Computed values

## orthorhombic Sr2GeO4 in Pna21
HSE results
theoretical E_g^dir: 5.44 eV
D_calc: 4.93 g/cm³
decomposition energy (negative if stable): -44 meV per atom

## monoclinic Al2Ge2O7 in C2/c
HSE results
theoretical E_g^dir: 5.61 eV
D_calc: 4.07 g/cm³
decomposition energy (negative if stable): 12 meV per atom

## monoclinic AgZnInTe3 in Cm
HSE results
theoretical E_g^dir: 1.01 eV

## CuGaSnSe4 in I-4
HSE results
theoretical E_g^dir: 1.42 eV
theoretical electronic band gap E_g with SOC included: 1.33 eV
experiment: CuGaSnSe4 (tetragonal): band gap 1.42 eV

## Li2EuGeSe4 in I-42m
HSE results
theoretical E_g^dir: 1.86 eV

## hexagonal YGaO3 in P63cm
HSE results
theoretical E_g^dir: 4.76 eV
theoretical electronic band gap E_g with SOC included: 4.74 eV

## trigonal Lu2O2S in P-3m1
HSE results
theoretical E_g^dir: 4.24 eV
experiment: band gap 4.48 eV (powder, diffuse reflectance)

## hexagonal Al4SiC4 in P63mc
HSE results
theoretical E_g^dir: 2.66 eV
experiment: smallest direct gap 3.2 eV (hexagonal wurtzite-type Al4SiC4, phase modulated spectroscopic ellipsometry)